First-principles data

Crystal	Symmetry	System	lab value	Functional	Result
Cd2SnSe2Te	No. 164	-	-	PBEsol	lattice parameter a 4.170 angstrom; length of lattice vector c 10.02 angstrom; ρ 6.922 g/cm3; average nearest-neighbor distance ⟨dNN⟩ 2.895 angstrom; smallest interatomic separation 2.859 angstrom
SrSiO3	Pm-3m	Sb substituting for Si, 1 in 8	-	r2SCAN	lattice parameter a 3.733 angstrom; average nearest-neighbor distance at the 6-coordinate dopant site 2.032 angstrom; volumetric strain based on volume per atom 5.896 %
β-AlF3	-	-	a = 6.931, b = 12.002, c = 7.134 Å (diffraction, on the paper's own axes)	PBEsol	lattice parameter a 6.982 angstrom; unit cell dimension b 12.04 angstrom; length of lattice vector c 7.158 angstrom
Mg2CdZnO4	R3m	Al substituting for Zn, 1 in 4	-	PBE	lattice parameter a 3.089 angstrom; length of lattice vector c 31.12 angstrom; average nearest-neighbor distance at the 6-coordinate dopant site 1.999 angstrom; volumetric strain based on volume per atom -0.179 %
K2Se	No. 139	(001) biaxial strain, ε∥ = +1.5%	-	PBEsol	lattice parameter a 5.468 angstrom; length of lattice vector c 7.541 angstrom
RuBiO3	No. 161	substitutional cadmium on the bismuth site, 1 in every 6 substituted	-	PBE	lattice parameter a 5.735 angstrom; length of lattice vector c 12.96 angstrom; average nearest-neighbor distance at the 6-coordinate dopant site 2.513 angstrom; volumetric strain based on volume per atom -0.409 %
CoAl	P-3m1	Sn substituting for Al (next to 9 Al and 3 Co), 16.7% Sn	-	PBEsol	lattice parameter a 2.742 angstrom; length of lattice vector c 12.63 angstrom; average nearest-neighbor distance at the 12-coordinate dopant site 2.894 angstrom; volumetric strain based on volume per atom 7.674 %
KPd2O3	R-3m	-	a = 6.073, c = 18.777 Å (powder X-ray diffraction)	r2SCAN	lattice parameter a 6.127 angstrom; length of lattice vector c 18.38 angstrom
ZnHgSe2	No. 160	substitutional gallium on the mercury site, 25% gallium-substituted, -1% equibiaxial strain in (0001) ∥ cubic {111}	-	PBEsol	lattice parameter a 4.108 angstrom; average nearest-neighbor distance at the 4-coordinate dopant site 2.512 angstrom; volumetric strain based on volume per atom -0.068 %
Hf2GeSiO8	No. 5	substitutional indium on the hafnium site (site 2 of 2), 1 in every 4 substituted	-	PBE	lattice parameter a 6.833 angstrom; unit cell dimension b 10.76 angstrom; length of lattice vector c 4.829 angstrom; average nearest-neighbor distance at the 8-coordinate dopant site 2.296 angstrom; volumetric strain based on volume per atom 1.841 %
SnGa4O8	No. 12	-	-	PBEsol	lattice parameter a 12.16 angstrom; unit cell dimension b 3.104 angstrom; length of lattice vector c 9.607 angstrom
TaCu2LaBa2O8	No. 123	-	a = 3.967, c = 12.052 Å (diffraction)	r2SCAN	lattice parameter a 3.973 angstrom; length of lattice vector c 12.06 angstrom
Pt3Ni6TaTi2	No. 25	substitutional copper on the nickel site (site 6 of 6), dopant: Cu, 8.33%	-	LDA	lattice parameter a 3.731 angstrom; unit cell dimension b 3.718 angstrom; length of lattice vector c 10.83 angstrom; average nearest-neighbor distance at the 12-coordinate dopant site 2.624 angstrom; volumetric strain based on volume per atom 0.561 %
ZnSiN2	No. 160	substitutional carbon on the nitrogen site (next to 3 Si and 1 Zn), 1 in every 14 substituted	-	PBEsol	lattice parameter a 3.050 angstrom; length of lattice vector c 15.54 angstrom; average nearest-neighbor distance at the 4-coordinate dopant site 1.903 angstrom; volumetric strain based on volume per atom 0.061 %
AlGaAsSb	No. 156	substitutional titanium on the aluminum site, 1 in every 9 substituted	-	PBEsol	lattice parameter a 4.177 angstrom; length of lattice vector c 6.904 angstrom; average nearest-neighbor distance at the 4-coordinate dopant site 2.599 angstrom; volumetric strain based on volume per atom 0.287 %
FeCoSi4	R-3m	-	-	PBEsol	lattice parameter a 3.769 angstrom; length of lattice vector c 18.43 angstrom; ρ 4.988 g/cm3; average nearest-neighbor distance ⟨dNN⟩ 2.306 angstrom; smallest interatomic separation 2.306 angstrom